Simulation summary

| crystal | symmetry | system | method | remark | result | experiment |
|---|---|---|---|---|---|---|
| Ga₆Al₂As₃Sb₅ | Pm, no. 6 | V_Ga⁰ center (site 2 of 6), 32-atom cell | HSE06 | - | computed width of the largest electronic gap close to E_F 0.556 eV; computed HOMO-LUMO gap 0.000 eV | - |
| GaBP₂ | Pmc2₁, no. 26 | V_B⁰ center, 32-atom cell | HSE06 | - | computed width of the largest electronic gap close to E_F 0.477 eV; computed HOMO-LUMO gap 0.000 eV | - |
| FeSi-type RuSi | P2₁3, no. 198 | - | HSE06 | - | computed width of the largest electronic gap close to E_F 0.766 eV; computed HOMO-LUMO gap 0.766 eV | band gap 0.26 eV (electrical transport) |
| KHClI | Pm, no. 6 | V_Cl⁰ center, 32-atom cell | HSE06 | - | computed width of the largest electronic gap close to E_F 3.123 eV; computed HOMO-LUMO gap 3.123 eV; total magnetization of the cell 1 Bohr magnetons; maximum local spin moment 0.677 Bohr magnetons | - |
| ZrTeHI | - | Sb substituting for Te in a sheet, 1 in 9 | HSEsol | - | computed width of the largest electronic gap close to E_F 1.319 eV; computed HOMO-LUMO gap 0.556 eV; total magnetization of the cell 1 Bohr magnetons; maximum local spin moment 0.293 Bohr magnetons | - |
| CsAlF4 | P-62m | - | r2SCANh | - | computed width of the largest electronic gap close to E_F 9.080 eV; computed HOMO-LUMO gap 9.080 eV | - |
| Sr3SiO5 | P4/ncc | Ir substituting for Sr (6-fold site), 1 in 12 | LDA | doubtful | computed width of the largest electronic gap close to E_F 1.695 eV | - |
| MgCd₂O₃ | Cmc2₁, no. 36 | Zn_Cd center, 1 in 12 | r2SCAN50 | - | computed width of the largest electronic gap close to E_F 5.406 eV; computed HOMO-LUMO gap 5.406 eV | - |